DFT results

HfPdCuIn [No. 216] by r2SCAN meta-GGA → volume 17 Å³/atom
Pb2SbCl [R-3m], (10-14) surface by r2SCAN meta-GGA → surface energy 0.2 J/m2
InMo3S3 [No. 176] by r2SCAN meta-GGA → volume 21 Å³/atom
KLiCdO2 [No. 12] by r2SCAN meta-GGA → bulk modulus 54 GPa
tetragonal Nb5Ge3 by r2SCAN meta-GGA → volume 17 Å³/atom
In2SnO5 [Cmcm] by r2SCAN meta-GGA → binding energy of a hydrogen-like donor 36.4 meV, orbital radius of a hydrogen-like donor 19.3 Å, static permittivity that screens a point charge 10.2
ZrOSe [P213], Ti on Zr's site by r2SCAN, against HSE06's band edges → defect's acceptor level, above the valence-band top 1.99 eV, defect's deepest level, from the nearer band edge 0.96 eV
NbSi15B8P8 (100) [No. 5] by r2SCAN meta-GGA → surface energy 1.5 J/m2
PdAl31Bi16P16 [No. 5] by r2SCAN+rVV10 → calculated band gap 0.0 eV
Fe4Zn5 (100) [No. 139] by r2SCAN meta-GGA → surface energy 1.6 J/m2
Si53As [No. 216] by HSE06 hybrid DFT → volume 20 Å³/atom
orthorhombic perovskite strontium hafnium oxide [No. 62] by HSE06 with spin-orbit coupling where it matters, over all directions → electron effective mass 0.69 m_e
Hf2Fe3Si (10-12) [No. 194] by r2SCAN meta-GGA → adsorption energy of COOH by r2SCAN -2.83 eV, adsorption energy of HCOO by r2SCAN -4.34 eV, adsorption energy of COOH less that of HCOO by r2SCAN 1.510 eV
Zn7Mo6O24 [No. 2] by r2SCAN+U → density 4.61 g/cm³, energy above competing phases 65 meV/atom
Mg2PtGe [No. 194] by r2SCAN meta-GGA → shear modulus 55 GPa, Young's modulus 140 GPa
CaCu9Ga4 [No. 140] by r2SCAN meta-GGA → volume 14 Å³/atom
BaCu2Zn3 [P6/mmm], (21-31) surface by r2SCAN+rVV10 → surface energy 0.9 J/m2
Y2TeSe [No. 160] by r2SCAN meta-GGA → density 6.00 g/cm³, energy above competing phases 15 meV/atom, cohesive energy 5.07 eV/atom, states at Fermi level 0.10 per eV per atom
zinc(II) oxide, C(O) by the study of a defect (r2SCAN, against HSE06's band edges) → defect's formation energy in mid-gap, under the growth that favours it 4.18 eV
silicon dioxide (100) [No. 122] by r2SCAN meta-GGA (remark: may be polar) → surface energy 3.2 J/m2 [expt.: SiO2 (amorphous): mean surface energy = 0.26 J/m² (siloxane (Si-O-Si) surface)]
Ti3Re2Ag [P4/mmm], (001) surface by the study of adsorption in BEEF-vdW (on RPBE's structures) → spread of the adsorption energy of O over BEEF-vdW's ensemble 0.29 eV, spread of the adsorption energy of OOH over BEEF-vdW's ensemble 0.33 eV, spread of the adsorption energy of O less that of OOH over BEEF-vdW's ensemble 0.21 eV
BeGeP2 [I-42d] by HSE06 hybrid DFT → complexity factor of the holes in HSE06 1.7, hole mass in HSE06, in the lightest direction 0.42 mₑ, hole mass in HSE06, in the heaviest direction 0.47 mₑ, least vertical distance from the holes' band to the next, near its edge, in HSE06 0.03 eV, assured complexity factor of the holes in HSE06 1.7, assured density-of-states mass of the holes in HSE06 0.61 mₑ
YNi6Ge4 (10-11) [No. 166] by r2SCAN meta-GGA → surface energy 1.2 J/m2
BaPd6Ga4 [No. 187] by r2SCAN meta-GGA → magnetic moment 0.0 μB/atom
HfNbC2 (10-14) [No. 166] by the study of adsorption in HSE06+D4 (starting from r2SCAN's structures) → adsorption energy of H by HSE06+D4 -0.22 eV, adsorption energy of S by HSE06+D4 -1.27 eV, adsorption energy of H less that of S by HSE06+D4 1.05 eV
ZrNb3 [Immm] by r2SCAN meta-GGA → formation energy 0.1 eV/atom
ramsayite (Na2Ti2Si2O9), V(O)^{0}, oxygen-rich environment by r2SCAN+U → formation energy 5.9 eV
lanthanum monosilicate [No. 14] by r2SCAN meta-GGA → mean linear thermal expansion at 300 K in the full quasi-harmonic approximation by r2SCAN 5.9 10⁻⁶/K, share of the positive part of the expansion at 300 K that modes with a negative Grüneisen parameter cancel, by r2SCAN 13 %, lowest thermal expansion in any direction at 300 K by r2SCAN -1.7 10⁻⁶/K, highest thermal expansion in any direction at 300 K by r2SCAN 11.0 10⁻⁶/K
Fe2Co13 (-113) [No. 2] by r2SCAN meta-GGA (remark: on (−113), nearest to Co) → energy of H2O's fragments side by side in r2SCAN -1.47 eV
CaIrO3-type magnesium metagermanate by an optimally tuned hybrid with spin-orbit coupling → calculated band gap 5.7 eV [expt.: MgGeO3 (Pbca): optical gap = 5.68 eV (polycrystal, 295 K, diffuse reflectance)]
Ti2CN [P4/mmm], dilute Co solute by r2SCAN meta-GGA → heat of solution of Co on Ti's site 2.22 eV, heat of solution of Co on Ti's site at saturation 2.22 eV, change of volume by one atom of Co on Ti's site -0.5 Å³
NaAg7Ga8O16 [C2/m] by r2SCANh → volume 12 Å³/atom